Simulation summary

When PbCd4SeTe4 (space group I4/mmm) is calculated with HLE17, the calculated bandgap is 0.0 eV. When ScGaAl$_2$N$_4$ (space group P3m1) is calculated with r2SCAN meta-GGA, the average electron effective mass is 0.95 m₀. When ordered PtGe$_{0.5}$Si$_{0.5}$ (space group Pmn2$_1$) is calculated with DFT (PBEsol), the intrinsic resistivity at 300 K is 26 micro-ohm cm. When MgSiO3 (enstatite, Pbca) is measured, the formation enthalpy is -1549 kJ/mol (298 K). We ran AM05 on MgSiO$_3$ (space group C2/m) (remark: doubtful: it includes the strain energy of another functional's geometry) and found that its ΔE$_f$ is -2.8 eV atom⁻¹. We ran DD-RSH-CAM on AlS (space group P63/mmc) (at 1.5 GPa) and found that its calculated bandgap is 2.7 eV. We ran DFT-LDA on Ti$_2$NbIn (space group Fm$\bar{3}$m) and found that its ΔE$_f$ is -0.2 eV atom⁻¹. When SrRuTeO6 (space group P312) (at 5 GPa) is calculated with MACE-MPA-0 (machine-learned potential) (remark: without LO-TO splitting), the top zone-centre optical mode is 619 cm-1. We ran DFT-LDA on Na$_2$ZnSiS$_2$Se$_2$ (space group Fmm2) (under biaxial strain of +1.2% in the (010) plane) and found that its volume per atom is 24 Å³/atom. In the lab, unstrained NbNi3 (I4/mmm) shows a volume of 12.14 Å³/atom (diffraction). When gamma''-NbNi$_3$ (+1% [110] uniaxial strain) is calculated with DFT-LDA, the volume per atom is 12 Å³/atom. In experiments on CdSe0.2Te0.8 (alloy, F-43m), the band gap is 1.43 eV (photoluminescence). We ran HSE06 hybrid DFT on ordered CdSe$_{0.2}$Te$_{0.8}$ (space group R3m) and found that its calculated bandgap is 1.2 eV. When YAgO$_2$ (space group C2/m) is calculated with r²SCAN+D3(BJ)-ATM, the minimum optical phonon frequency ω$_{min}$ at the Γ point (imaginary modes negative) is 88.59 cm-1, the average electronic part of the relative permittivity is 4.616 and the n$_{avg}$ (long-wavelength limit, mean over directions) is 2.148. When Cs$_2$PbZn$_2$O$_4$ (space group C2/m) is calculated with DFT (PBEsol), the mean first-shell distance ⟨R⟩ for the O site is 2.016 Å. When Be2SSe (space group I-42d) (at 4 GPa) is calculated with DFT (PBEsol), the volume per atom is 15 Å³/atom. When Ba$_2$ScAgO$_4$ (space group P4/mmm) is calculated with DFT (PBEsol), the calculated bandgap is 2.0 eV. When Ag$_2$PdF$_3$Br (space group Amm2) is calculated with OFR2, the volume per atom is 17 Å³/atom. When Zn2Al (space group C2/m) is calculated with rVV10, the electronic DOS in a window of about ±0.2 eV centered on the Fermi energy is 0.308 states/eV per atom.